formula; space group; case; functional; remark; calculated bandgap energy [eV]; expt.
(110)-oriented ZnSnSb₂ surface; I4̄2d; slab thickness = 8.9 Å; r²SCAN+rVV10; -; 0.16; bulk ZnSnSb2 (I-42d): band gap = 0.4 eV
(100)-oriented WRuN surface; P4/nmm; slab thickness = 7.0 Å; r²SCAN+rVV10; -; 0.00; -
GeWO₅; Pmma; -; HSE06@PBE; -; 1.98; -
PbSnOF2; Pmmn; -; PBE+D3; -; 2.09; -
(111)-oriented PbF₂ surface; Fm3̄m; slab thickness = 6.8 Å; HSE06@PBE; -; 5.70; bulk PbF2 (Fm-3m): band gap = 5.84 eV (298 K, reflectance)
(100)-oriented ordered Mg₀.₄Cd₀.₂Hg₀.₄S surface; I4̄m2; slab thickness = 8.2 Å; LDA; doubtful: the cells may differ in a second way, such as a distortion that only some of them made, so their differences needn't come from the stated change; 1.38; -
(112̄0)-oriented CsVBr₃ surface; P6₃/mmc; slab thickness = 7.5 Å; SCAN; not the ground state; 1.74; -
(110)-oriented zinc-blende InBi surface; -; slab thickness = 19.4 Å; PW91; -; 0.00; -